[HSE06 hybrid DFT] NbRu2Fe [P4/mmm], (110) face, thickness t = 8.8 Å: D(E) averaged from about 0.2 eV below to about 0.2 eV above EF = 0.469 states/eV per atom, spin polarization P close to the Fermi level = -5.96 %, maximum spin magnetic moment on a single atom = 3.620 μB
[DFT (PBEsol)] monoclinic NbTe2 [C2/m], Nb-site Cd (site 2 of 2), substitution level 1/9: ΔE_sub = 2.02 eV
[r2SCAN meta-GGA] PtCuAl [P-3m1], Pt-site Ni, substitution level 1/12: a = 4.234 angstrom, lattice parameter c = 5.221 angstrom, average bond length at the dopant site (14 nearest neighbors) = 2.764 angstrom, relative change in mean atomic volume = -0.881 %
[r2SCAN meta-GGA] ZrAgAl [P63/mmc], Zn substituting for Al, 1 in 12: a = 4.557 angstrom, lattice parameter c = 6.179 angstrom, average bond length at the dopant site (3 nearest neighbors) = 2.634 angstrom, relative change in mean atomic volume = -0.600 %
[HSE06 hybrid DFT] Mg5Y [R32], neutral Y vacancy, 24-atom simulation cell, Mg-rich chemical potentials (remark: doubtful: it includes the strain energy of another functional's geometry): defect formation enthalpy ΔHf = 0.83 eV
[r²SCAN+rVV10] BaCu3O4 [Cmmm], Co substituting for Cu (site 2 of 2), 1 in 12: total magnetization of the cell = 6 μB, maximum spin magnetic moment on a single atom = 2.330 μB
[HISS+SOC] CdTe [Pbca], (010) face, thickness t = 13.8 Å: electron affinity (EA) = 3.64 eV [experiment: CdTe (F-43m): electron affinity 4.28 eV (p-type)]
[r2SCAN meta-GGA] Pd3Ag4 [Immm], (010) surface, 4.0 Å film: D(E) averaged from about 0.2 eV below to about 0.2 eV above EF = 0.483 states/eV per atom
[r²SCAN+SOC] IrPt3Sb8 [R-3] (remark: doubtful): D(E) averaged from about 0.4 eV below to about 0.4 eV above EF = 0.384 states/eV per atom
[r2SCAN meta-GGA] Ta4InC2As [P-6m2], neutral As vacancy, 32 atoms per supercell: D(E) averaged from about 0.4 eV below to about 0.4 eV above EF = 0.383 states/eV per atom
[PET-MAD-S 1.6 (machine-learned potential)] Cu8Se [I4/mmm]: VRH shear modulus G = 36.21 GPa, Hill-averaged Young's modulus = 98.66 GPa, C11 = 160.6 GPa, C12 = 87.90 GPa, C13 = 106.9 GPa, C33 = 151.3 GPa
[r2SCAN meta-GGA] Y8Au4MgInGa2 [P2/m] (remark: doubtful: it includes the strain energy of another functional's geometry): Y4Au2InGa–Y4Au2MgGa mixing energy (R-3m endmembers as reference) = -3.997 meV per atom
[vdW-DF2] Y3RuAu2 [P4/mmm], (110) face, thickness t = 9.8 Å (remark: doubtful: it includes the strain energy of another functional's geometry): specific surface energy = 0.96 J/m2
[r2SCAN meta-GGA] ScSeS [C2/m], (001) face, thickness t = 10.1 Å: specific surface energy = 0.35 J/m2
[DFT (PBEsol)] USbTe [P4/nmm], neutral Sb-on-Te antisite, 24-atom cell: D(E) averaged from about 0.4 eV below to about 0.4 eV above EF = 2.152 states/eV per atom, spin polarization P close to the Fermi level = 85.17 %, total magnetization of the cell = 19.41 μB, maximum spin magnetic moment on a single atom = 2.267 μB
[DFT (PBEsol)] Mn3V3Si2 [Pn-3m] (remark: doubtful): volume = 11.7 A^3/atom
[DFT (PBEsol)] ordered Mg0.75Zn0.25O [P-43m], neutral Zn antisite on the Mg site, 32-atom host supercell, chemical potentials taken from the elemental phases: defect formation enthalpy ΔHf = 2.35 eV
[DFT (PBEsol)] inverse Heusler Mn2CoAl (remark: doubtful): magnetic moment = 0.50 Bohr magnetons per atom [experiment: saturation moment per atom 0.4875 μB (polycrystal, 5 K, SQUID)]
[DD-PBE0] Rb2PdH6 [Fm-3m]: calculated max. energy gap near EF = 6.078 eV, calculated E_gap (HOMO-LUMO) = 6.078 eV
[vdW-DF-cx] IrNi4, slab cut parallel to the (100) plane, slab thickness ca. 8 Å, Miller indices {310} in the underlying cubic lattice, Cu substitution at the outermost Ni positions: magnetic moment = 0.44 Bohr magnetons per atom
[PET-OMat-S (machine-learned potential)] Au5Ag6Zn [Immm], (001) face, thickness t = 12.0 Å: specific surface energy = 0.82 J/m2
[r2SCAN meta-GGA] La6Al7 [R-3m], (10-11) surface, 5.0 Å film: average nearest-neighbor distance ⟨dNN⟩ = 2.975 angstrom, film thickness t from the outermost nuclear positions = 4.578 angstrom, minimum distance between any two atoms = 2.729 angstrom
[rev-vdW-DF2] Al2B4N5P [R3], two-dimensional (2D) nanosheet, layer count 1 (remark: doubtful): electron affinity (EA) = 3.82 eV
[HSE06 hybrid DFT] Mg4Ag5Sn [P4/mmm], (110) face, thickness t = 4.8 Å: WF = 3.93 eV
[rVV10] CaMg2Cu4 [I4/mmm], neutral Cu vacancy, 28-atom host supercell, chemical potentials taken from the elemental phases (remark: doubtful: it includes the strain energy of another functional's geometry): defect formation enthalpy ΔHf = 0.63 eV
[PET-MAD-S 1.6 (machine-learned potential)] Mg3LaRh8 [Cm], neutral Mg-on-Rh antisite (site 4 of 4), 36-atom cell, from the pure elements: defect formation enthalpy ΔHf = -0.16 eV
[HSE06 hybrid DFT] TiCu2Al [P2/m], neutral Al antisite on the Cu site (next to 4 Al, 6 Cu and 2 Ti), 36-atom host supercell, chemical potentials taken from the elemental phases (remark: doubtful: it includes the strain energy of another functional's geometry): defect formation enthalpy ΔHf = -0.49 eV
[HSE06 hybrid DFT] Sc3Pd2Ni [P4/mmm], Pd-site Co, substitution level 1/8: D(E) averaged from about 0.4 eV below to about 0.4 eV above EF = 0.512 states/eV per atom
[MS-B86bl] Nb2Mo2C3 [C2/m], Ti substituting for Nb, 1 in 8 (remark: doubtful: it includes the strain energy of another functional's geometry): ΔE_sub = -0.86 eV
[r2SCAN meta-GGA] alpha-SrSi2, Si-site As, substitution level 1/16: ΔE_sub = -0.21 eV
[r2SCAN meta-GGA] ZrMnFeP2 [I-4m2], Zr-site Ti, substitution level 1/5: D(E) averaged from about 0.4 eV below to about 0.4 eV above EF = 0.563 states/eV per atom
[r2SCAN meta-GGA] Zr5Te4 [I4/m], Zr-site Pd (12-fold site), substitution level 1/15: D(E) averaged from about 0.4 eV below to about 0.4 eV above EF = 0.590 states/eV per atom